At the r2SCAN meta-GGA level, C2 In2 Nb1 Ti3 [P3m1] shows a shear modulus of 106 GPa and a Young's modulus of 257 GPa.

According to r2SCAN+rVV10, As1 Sb1 Te3 [C2/m] has a shear modulus of 17 GPa and a Young's modulus of 42 GPa.

At the r2SCAN meta-GGA level, Ba5 H1 Sb3 [I4/mcm] shows a shear modulus of 17 GPa and a Young's modulus of 41 GPa.

According to r2SCAN+rVV10, ZnPtSeO6 [P-31c] has a shear modulus of 76.9 GPa and a Young's modulus of 200 GPa.

At the r2SCAN meta-GGA level, sphalerite ZnTe (no spin) shows a shear modulus of 25.2 GPa and a Young's modulus of 64.7 GPa. In the lab, ZnTe (F-43m) shows a shear modulus of 23.4 GPa and a Young's modulus of 61.1 GPa.

According to r2SCAN meta-GGA, Fe7Ni5 [C2/m] has a shear modulus of 39 GPa and a Young's modulus of 110 GPa.

According to r2SCAN+rVV10, paraelectric BaAl₂O₄ has a shear modulus of 43 GPa and a Young's modulus of 113 GPa.

According to r2SCAN+rVV10, Na₆Zn(SO₄)₄·2H₂O [P1̄] has a shear modulus of 25 GPa and a Young's modulus of 64 GPa.

At the r2SCAN meta-GGA level, AlN [F-43m] shows a shear modulus of 132 GPa and a Young's modulus of 328 GPa. Measurements on AlN (P63mc) find a shear modulus of 131 GPa (ceramic, average over several tests, plate impact tests) and a Young's modulus of 340 GPa (ceramic, 98% AlN).

According to r2SCAN meta-GGA, Fe2 K1 S3 [Cmcm] has a shear modulus of 11 GPa and a Young's modulus of 29 GPa.

At the r2SCAN meta-GGA level, Al3 Fe1 Ge2 Sc3 [P6̄2m] shows a shear modulus of 83 GPa and a Young's modulus of 197 GPa.

At the r2SCAN meta-GGA level, Fe1 Rh3 [P6₃/mmc] shows a shear modulus of 106 GPa and a Young's modulus of 277 GPa.

According to r2SCAN+rVV10, HP-Bi₂O₃ has a shear modulus of 38 GPa and a Young's modulus of 91 GPa. In the lab, Bi2O3 (β (tetragonal)) shows a Young's modulus of 90 GPa (490 nm film on fused quartz, (021) oriented, nanoindentation).

At the r2SCAN+rVV10 level, Sb4Se3S3 [Pmc21] shows a shear modulus of 16 GPa and a Young's modulus of 42 GPa.

At the r2SCAN meta-GGA level, N2 Sc1 Ta1 [P6₃/mmc] shows a shear modulus of 211 GPa and a Young's modulus of 511 GPa.

According to r2SCAN meta-GGA, Co1 Mg1 Zn1 [P4₁22] has a shear modulus of 54 GPa and a Young's modulus of 137 GPa.

At the r2SCAN+rVV10 level, tellurobismuthite (Bi₂Te₃) shows a shear modulus of 18 GPa and a Young's modulus of 45 GPa. Experiment gives it a shear modulus of 18 GPa (polycrystal, 300 K, resonant ultrasound) and a Young's modulus of 32 GPa.

According to r2SCAN+rVV10, MgZn2S3 [Cmc21] has a shear modulus of 28 GPa and a Young's modulus of 75 GPa.

According to r2SCAN meta-GGA, Ni2 Sc2 Sn1 [P4/mbm] has a shear modulus of 44 GPa and a Young's modulus of 116 GPa.

According to r2SCAN meta-GGA, Eu1 Si1 Zn1 [P6₃/mmc] has a shear modulus of 48.3 GPa and a Young's modulus of 114 GPa.

At the r2SCAN meta-GGA level, Mn4N3 [I4/mmm] shows a shear modulus of 101 GPa and a Young's modulus of 244 GPa.

According to r2SCAN meta-GGA, As1 K1 Mg1 [P4/nmm] has a shear modulus of 20 GPa and a Young's modulus of 49 GPa.

At the r2SCAN meta-GGA level, Hg1 Na1 Sb1 [P6₃mc] shows a shear modulus of 21 GPa and a Young's modulus of 53 GPa.

At the r2SCAN meta-GGA level, As2 Ca1 Fe2 [I4/mmm] shows a shear modulus of 24 GPa and a Young's modulus of 63 GPa.